{"formula": "Ga3Al2P4As", "sg": "R3m", "case": "(11-20) surface, 7.9 Å film", "xc": "r2SCAN+D3(BJ)-ATM", "remark": "doubtful: it includes the strain energy of another functional's geometry", "surface energy per unit area [J/m^2]": 1.01}
{"formula": "silicon carbide", "sg": "Iba2", "measured": "SiC (cubic, beta, F-43m): formation enthalpy -65.3 kJ/mol (298.15 K)", "xc": "DFT-PBE", "enthalpy of formation [eV atom⁻¹]": 0.43}
{"formula": "Sc2InAl2N5", "sg": "R3m", "case": "neutral vacancy on the Al sublattice (V_Al) (site 1 of 2), 40-atom supercell, elemental reference states", "xc": "SevenNet-l3i5+D3(BJ) (machine-learned potential)", "defect formation energy [eV]": 6.96}
{"formula": "silicon", "sg": "P-1", "case": "substitutional Sn impurity (Sn_Si) (site 2 of 4), 1-in-32 replacement", "xc": "MACE-MPA-0 (machine-learned potential)", "energy of substitution [eV]": 0.34}
{"formula": "LiFeAs", "sg": "P4/nmm", "case": "(100) surface, 7.6 Å film", "xc": "vdW-DF-C09", "net spin moment [Bohr magnetons per atom]": 0.56}
{"formula": "In2TeS", "sg": "P3m1", "xc": "r2SCAN+D3(BJ)-ATM", "c44 [GPa]": 8.27}
{"formula": "β-Ge3N4", "sg": "P63/m", "case": "(0001) surface, 6.2 Å film", "xc": "DFT-PBEsol", "surface energy per unit area [J/m^2]": 2.08}
{"formula": "SiGe7", "sg": "P-43m", "case": "Al substituting for Si, 1 in 4", "xc": "DFT-r2SCAN", "calculated width of the largest electronic gap close to EF [eV]": 0.287, "calculated energy gap between occupied and unoccupied states [eV]": 0.000}
{"formula": "V2O5", "sg": "Pmmn", "case": "(010) surface, 5.8 Å film", "xc": "DFT (LDA)", "surface energy per unit area [J/m^2]": 0.89}
{"formula": "NaSbSeTe", "sg": "R3m", "case": "(11-20) surface plane, film thickness 10.6 Å", "xc": "PBE+D3(BJ)", "remark": "doubtful: it includes the strain energy of another functional's geometry", "surface energy per unit area [J/m^2]": 0.64}
{"formula": "LaYV2O8", "sg": "I-4m2", "xc": "DFT (LDA)", "formation energy referenced to the I41/amd phases of YVO4 and LaVO4 [meV per atom]": 19.19}
{"formula": "AuCu3-type YIn3", "sg": "Pm-3m", "xc": "optB88-vdW", "DOS near EF (about ±0.4 eV) [states/eV per atom]": 0.438}
{"formula": "dinickel phosphide", "sg": "P-62m", "case": "(10-10) surface plane, film thickness 20.1 Å", "xc": "DFT-PBEsol", "DOS near EF (about ±0.2 eV) [states/eV per atom]": 0.590}
{"formula": "HfGe2SiO8", "sg": "Pmmm", "case": "Ga substitutional on Ge (Ga_Ge) (site 1 of 2), 1-in-6 replacement", "xc": "DFT-HSE06", "calculated width of the largest electronic gap close to EF [eV]": 3.159, "calculated energy gap between occupied and unoccupied states [eV]": 0.000}
{"formula": "Co2NiSi6", "sg": "I4/mmm", "case": "(100) surface plane, film thickness 3.8 Å", "xc": "DFT-PBEsol", "remark": "doubtful", "DOS near EF (about ±0.2 eV) [states/eV per atom]": 0.512}
{"formula": "MnP-type palladium monogermanide", "measured": "volume 15.75 Å³/atom (diffraction)", "xc": "PET-OMAD-S (machine-learned potential)", "average volume per atom [Å^3/atom]": 15.8}
{"formula": "TiBrCl", "sg": "P4/nmm", "case": "(100) surface plane, film thickness 4.4 Å", "xc": "DFT (LDA)", "average nearest-neighbor distance ⟨dNN⟩ [Å]": 2.501, "film thickness (nucleus to nucleus) [Å]": 2.755, "shortest nearest-neighbor distance [Å]": 2.458}
{"formula": "SnGeSeTe", "sg": "R3m", "case": "(11-20) surface plane, film thickness 6.3 Å", "xc": "DFT-PBE", "conduction band minimum below the vacuum level [eV]": 4.13}
{"formula": "BaZn2P2", "sg": "I4/mmm", "case": "(100) surface, 5.9 Å film", "measured": "BaZn2P2 (I4/mmm): ionisation energy 4.9 eV (powder, photoelectron yield spectroscopy)", "xc": "r2SCAN+SOC", "ionization potential (IP) [eV]": 3.85}
{"formula": "LaMn2Si2", "sg": "I4/mmm", "case": "(101) surface plane, film thickness 7.4 Å", "xc": "DFT (LDA)", "workfunction [eV]": 4.61}
{"formula": "In3GaP4", "sg": "R3m", "case": "neutral vacancy on the In sublattice (V_In) (site 2 of 3), periodic cell with 32 atoms", "measured": "In0.75Ga0.25P (P63mc): band gap 1.6 eV (nanostructure, 10 K, photoluminescence assigned to band-to-band emission)", "xc": "DFT-r2SCAN", "calculated width of the largest electronic gap close to EF [eV]": 0.714, "calculated energy gap between occupied and unoccupied states [eV]": 0.000}
{"formula": "LiMnAsO4", "sg": "Pnma", "xc": "DFT-HSE06", "remark": "not the ground state", "largest local magnetic moment (spin contribution) [μB]": 4.614}
{"formula": "WMoTe4", "sg": "Cm", "case": "freestanding sheet, 1L nanosheet", "xc": "BLYP", "conduction band minimum below the vacuum level [eV]": 3.32}
{"formula": "LuAuGe", "sg": "P63mc", "case": "(11-20) surface, 6.5 Å film", "xc": "DFT-r2SCAN", "DOS near EF (about ±0.2 eV) [states/eV per atom]": 0.474}
{"formula": "LaTaO4", "sg": "C2/c", "case": "(010) surface, 17.1 Å film", "xc": "DFT-PBEsol", "average nearest-neighbor distance ⟨dNN⟩ [Å]": 1.964, "film thickness (nucleus to nucleus) [Å]": 16.17, "shortest nearest-neighbor distance [Å]": 1.834}
{"formula": "Ga4AlP3Sb2", "sg": "Cm", "xc": "DFT-PBE", "average volume per atom [Å^3/atom]": 24.1}
{"formula": "Sn2PtSSe5", "sg": "Cm", "xc": "r2SCAN+D3(BJ)", "remark": "doubtful", "CBM effective mass [mₑ]": 0.49}
{"formula": "Pb2Sn4Se3Te3", "sg": "P2/m", "case": "(110) surface plane, film thickness 3.8 Å", "xc": "DFT-r2SCAN", "ionization potential (IP) [eV]": 4.58}
{"formula": "RuIrGe2", "sg": "Pmn21", "case": "(010) surface plane, film thickness 11.8 Å", "xc": "DFT-PBE", "DOS near EF (about ±0.2 eV) [states/eV per atom]": 0.558}
{"formula": "Fe2P-type Pt2Ge", "case": "(10-10) surface plane, film thickness 5.9 Å", "xc": "DFT-PBE", "surface energy per unit area [J/m^2]": 1.31}
{"formula": "fcc ruthenium", "case": "substitutional Zn impurity (Zn_Ru), 1-in-27 replacement", "xc": "PET-OMat-S (machine-learned potential)", "energy of substitution [eV]": 0.13}
{"formula": "HfPbGeSiO8", "sg": "P-1", "xc": "SCAN", "harmonic mean of the directional hole effective masses [mₑ]": 1.788}